At the HSE06 level, cubic lead iron tantalate (Pb₂FeTaO₆) [Fm-3m, #225] (ferromagnetic configuration) shows a total magnetic moment per atom of 0.5 μ_B/atom.
According to rigid-ion Morse (force field), BaCaTi2O6 [P4/mmm] (-1.2% biaxial strain in the (110) plane) has a V/N of 12 Å³/atom.
According to PBE, cubic Co₁₁GeSi₄ [Pm-3m, #221] has a V/N of 11 Å³/atom.
At the PBE+D3(BJ) level, W3MoS6Se2 [Imm2] (+2% biaxial strain in the (010) plane, other dimensions held) shows a mean nearest-neighbour distance of 2.439 angstrom, a shortest S–neighbor distance in the first coordination shell of 2.412 angstrom and a longest S–X distance (X = first-shell neighbor) of 2.429 angstrom.
According to PBE, hexagonal BaGa₄Ti [P6/mmm, #191] has a DOS near EF (about ±0.2 eV) of 0.821 states/eV per atom, a spin polarization around the Fermi energy of 30.04 % and a highest spin magnetic moment among all atomic sites of 0.690 μB.
At the PBE level, trigonal Cd₆SeTe₅ [P31m, #157] (+0.8% biaxial strain parallel to (0001)) shows an out-of-plane strain ε⊥ for the (0001) orientation of -0.597 %.
According to PBEsol, nickel (Ni) has a mass density of 9.395 g/cm³, a mean nearest-neighbour distance of 2.448 angstrom, a lattice constant a of 3.462 angstrom and a Ni-site bond length averaged over the 12 nearest neighbours of 2.448 angstrom. Experiment gives it a density of 8.9 g/cm³ (cubic, 293 K) and a = 3.524 Å (fcc).
At the r²SCAN level, fcc cobalt shows a bulk modulus K of 218 GPa. As measured, it has a bulk modulus of 187 GPa (fcc).
At the GFN1-xTB (tight binding) level, rhombohedral MoRu₁₁ [R32, #155] (remark: without LO-TO splitting) shows a highest phonon wavenumber at q = 0 (without LO–TO splitting) of 193 cm⁻¹.
At the PBE level, 2H-ScCuO2 [P63/mmc] (-0.8% biaxial strain in the (0001) plane) shows a V/N of 13 Å³/atom. Measurements on unstrained ScCuO2 (P63/mmc) find a volume of 12.79 Å³/atom (250 K, diffraction).
According to PBE, FeB-type hafnium monosilicide (uniaxial [100] strain of +0.5%) has a DOS near EF (about ±0.2 eV) of 0.225 states/eV per atom, a strain-induced change in total energy of 0.246 meV per atom and a σ (uniaxial, tension positive) of 0.887 GPa.
According to B3PW91, hexagonal ordered W₀.₅Mo₀.₅Se₂ [P-6m2, #187] has a computed bandgap energy of 1.7 eV. Experimentally, W0.5Mo0.5Se2 (monolayer, P63/mmc) has an optical gap of 1.65 eV (monolayer, 12 K, photoluminescence).
At the PBE level, tetragonal SRO [I4/mcm, #140] shows a DOS near EF (about ±0.2 eV) of 0.453 states/eV per atom and a spin polarization around the Fermi energy of -31.85 %.
According to PBE, cubic cesium lead trichloride (+1.6% biaxial strain parallel to (001)) has a computed Eg^dir of 2.242 eV.
According to Stillinger-Weber (force field), trigonal CdSe₆Zn₅ [P3m1, #156] (in the unit cell of CdZn₅S₆) has an elastic tensor component C44 of 53.94 GPa.
According to SCAN, tetragonal PbTiO3 [P4mm] (-1.5% biaxial strain in the (001) plane) (remark: doubtful: the cell isn't fully relaxed) has a V/N of 13 Å³/atom. Experimentally, unstrained PbTiO3 (P4mm) has a volume of 12.67 Å³/atom (158 K, diffraction).